DFT results

| formula | space group | system | experiment | method | remark | result |
|---|---|---|---|---|---|---|
| tetragonal HgAg2SiTe4 (100) | #121 | t_film = 15.5 Å | - | LDA | - | calculated minimum direct band gap 0.725 eV |
| Zn2Al5 | C2/m | (100) surface, 9.4 Å film | - | PBE | - | surface formation energy 0.80 J m⁻² |
| tetragonal Ag3In | #139 | - | Ag3In (Pm-3m): volume = 17.79 Å³/atom (diffraction) | optB88-vdW | - | volume per atom 19.0 A^3/atom |
| Sc | - | thin (111)-oriented layer, ~8 Å thick | - | PBEsol | - | density of states within about 0.2 eV of the Fermi energy 2.416 states/eV per atom |
| OsSe2 | - | thin (001)-oriented layer, t ≈ 9 Å, outermost Se atoms replaced with Te | - | r2SCAN | - | CBM depth below vacuum 4.36 eV |
| delta′-Ti2N | I41/amd | (110) surface, 4.4 Å film | - | PBE | - | density of states within about 0.2 eV of the Fermi energy 1.255 states/eV per atom |
| monoclinic Si3Ge3N8 | #5 | - | - | PBEsol | - | ΔE_mix vs. I-43d Ge3N4 and I-43d Si3N4 0.799 meV atom⁻¹ |
| orthorhombic ZrWSi2 (010) | #26 | t_film = 10.0 Å | - | r²SCAN+SOC | doubtful: it includes the strain energy of another functional's geometry | surface formation energy 2.02 J m⁻² |
| monoclinic LiAsSe2 | #12 | P_As, 1 out of 8 | - | r²SCAN+D3(BJ) | - | ΔE_sub 0.23 eV |
| wurtzite InN | P63mc | (10-10) surface, 9.3 Å film | InN (P63mc): electron affinity = 5.7 eV | PBE | - | CBM depth below vacuum 4.78 eV |
| monoclinic Zn5S3Se2 | #8 | Vac_S (q = 0) (site 2 of 3), 30-site supercell | - | PBEsol | - | mean outward NN displacement Δr around the defect -0.229 Å; maximum atomic displacement in the host lattice 0.520 Å |
| Mg3SbAs | C2/m | - | - | PET-MAD-S 1.6 (machine-learned potential) | - | Debye temperature (elastic) 265.5 K |
| monoclinic PtIrSi2 (010) | #11 | t_film = 5.3 Å | - | PET-MAD-S 1.6 (machine-learned potential) | - | surface formation energy 1.96 J m⁻² |
| orthorhombic Al6CuPt3Co2 | #25 | - | - | PET-OMat-S (machine-learned potential) | - | bulk modulus 166 GPa |
| ScInN2 | P4/mmm | neutral Sc vacancy, 32-atom cell | - | PBEsol | doubtful: the moment doesn't fit the electron count, so bands are partly filled on this k-mesh | calculated largest E_g near the Fermi energy 0.224 eV; calculated energy separation between the highest filled and lowest empty states 0.000 eV |
| AgCuAu2Sn2 | Immm | (100) surface, 6.1 Å film | - | PBE | - | ⟨d_NN⟩ 2.732 Å; slab thickness d between the centres of the outermost atoms 4.016 Å; shortest interatomic distance 2.653 Å |
| Pb2Sn2SO3 | - | sheet | - | PBEsol | doubtful: it includes the strain energy of another functional's geometry | mixing enthalpy ΔH_mix with respect to PbSnO2 and PbSnS2 in the same 2D structure 136.4 meV atom⁻¹ |
| rhombohedral BiAu5 | #155 | - | - | LDA | - | ΔE_f 0.09 eV per atom |
| monoclinic Sn2ZrGeO8 | #6 | - | - | SevenNet-l3i5 (machine-learned potential) | - | bulk modulus 185 GPa |
| BiSbO4 | Cmmm | neutral Bi vacancy, 24-atom cell, from the pure elements | - | MACE-MPA-0 (machine-learned potential) | - | E_form 5.43 eV |
| altaite (PbTe) | - | (110) facet, t_film = 13.9 Å | PbTe (Fm-3m): ionisation energy = 5 eV (photoemission threshold) | HSE06@PBE | - | VBM depth below vacuum 5.06 eV |
| layered α-AlLiO2 (11-20) | - | t_film = 8.4 Å | - | PBE0@PBE | - | calculated minimum direct band gap 5.941 eV |
| rhombohedral YLa (11-20) | #160 | t_film = 7.4 Å | - | PBE | - | ⟨d_NN⟩ 3.501 Å; slab thickness d between the centres of the outermost atoms 5.678 Å; shortest interatomic distance 3.414 Å |
| Zn3S2Se | P3m1 | Cl substituting for Se (site 1 of 2), 1 in 8 | - | PBE | - | ΔE_sub 1.19 eV |